First-principles data

## In$_{8}$O$_{11}$N (P1), middle dopant–dopant configuration
r2SCANh+D4 results
net spin moment of the cell: 2 μB
largest spin moment on one atom: 0.697 μB

## γ-InSe, nanosheet, layer number N = 1
PBE+D3(BJ) results
ionization potential: 5.99 eV

## MoSTe (Cm), nanosheet, number of layers: 3
LDA results
remark: doubtful
ionization potential: 5.07 eV

## monoclinic CoGe(100) (C2/m), 11.3 Å slab
PBEsol results
density of states within about 0.2 eV of the Fermi level: 0.688 states/eV per atom

## Fe-Co-Ni compound Fe$_{2}$CoNi (P4/mmm), (110) surface, 4.0 Å slab
BLYP results
remark: doubtful: the cells may differ in a second way, such as a distortion that only some of them made, so their differences needn't come from the stated change
work function: 4.30 eV

## Sn$_{3}$SSe$_{5}$ (P3m1), bismuth replacing tin (site 3 of 3), substituted fraction x = 1/12
r2SCAN results
remark: doubtful: the moment doesn't fit the electron count, so bands are partly filled on this k-mesh
computed widest gap near the Fermi level: 0.268 eV
computed gap between filled and empty levels: 0.000 eV
observed: undoped Sn3SSe5 (alloy, P-3m1): optical gap = 1.41 eV (300 K, piezoreflectance)

## strontium calcium zinc phosphide (SrCaZn$_{4}$P$_{4}$) (C2/m)
PET-OMat-S (machine-learned potential) results
transverse speed of sound in a polycrystal: 3.136 km/s
elastic Debye temperature: 379.8 K

## Co2NiSi6 (P-3m1)
r2SCAN results
density of states within about 0.4 eV of the Fermi level: 0.208 states/eV per atom

## SnBeS2 (Cm), sheet, 3 layers
r2SCAN+D3(BJ) results
remark: doubtful
ionization potential: 6.24 eV

## Li-Mg-Hg compound Li$_{3}$Mg$_{3}$Hg$_{2}$ (P$\bar{6}$m2)
PBE results
remark: doubtful
density of states within about 0.4 eV of the Fermi level: 0.341 states/eV per atom

## L10 AuCu (P4/mmm), (110) surface, 12.1 Å film
WC results
remark: doubtful: it includes the strain energy of another functional's geometry
surface energy: 1.39 J/m2

## ruthenium nickel silicide (RuNi$_{2}$Si$_{6}$) (Immm), (001) surface, 11.7 Å slab
PBE results
mean distance to the nearest neighbour: 2.371 Å
distance between the film's outermost nuclei: 9.985 Å
shortest distance between two atoms: 2.327 Å

## NiAs-type MgTe (P63/mmc)
AM05 results
computed smallest direct gap: 1.868 eV
observed: MgTe (F-43m): band gap = 3.6 eV

## In2Al2N3P (Cm), (010) surface, 8.8 Å film
RPBE+D3 results
computed band gap: 0.96 eV

## α-PbO2-type TiO$_{2}$(001), 7.3 Å slab
PBEsol results
ionization potential: 6.67 eV
observed: TiO2 (P42/mnm): ionisation energy = 7.57 eV (single crystal, (001) face, UPS work function plus XPS valence-band edge)

## ScAlN2 (R-3m), (10-10) surface, 3.5 Å film
HSE06 results
computed band gap: 2.34 eV

## Cd6ZnS7 (P1), neutral S vacancy (site 6 of 7), 28-atom cell
PBE results
computed widest gap near the Fermi level: 1.780 eV
computed gap between filled and empty levels: 1.780 eV

## GaAl$_{2}$PSbAs (P1)
r2SCAN+rVV10 results
remark: doubtful
hole mass (harmonic mean over directions): 0.243 m_e

## InGaNAs (R3m)
PET-MAD-S 1.6 (machine-learned potential) results
volume: 19.0 Å³/atom

## Mg$_{4}$GeSiO$_{8}$ (P3m1), neutral antisite germanium on the magnesium sublattice (site 1 of 2), supercell size: 28 atoms, reference: pure elements
PW91 results
remark: doubtful: it includes the strain energy of another functional's geometry
formation energy: 5.23 eV

## GeSb2SeTe3, Cl substituting for Te (next to 3 Ge and 3 Sb) in a sheet, 1 in 12
PBE results
remark: doubtful
net spin moment of the cell: 0.001 μB
largest spin moment on one atom: 0.000 μB

## C54 TiSi$_{2}$ (Fddd), tungsten replacing titanium, substituted fraction x = 1/12
RPBE results
density of states within about 0.4 eV of the Fermi level: 0.326 states/eV per atom

## Pt2Ni (P-3m1), (0001) surface, 6.5 Å film
PBE results
work function: 5.33 eV

## lead oxide (PbO) (Pmn2$_{1}$)
PBE+D3(BJ) results
volume: 19.0 Å³/atom
observed: PbO (P4/nmm): volume = 19.84 Å³/atom (diffraction)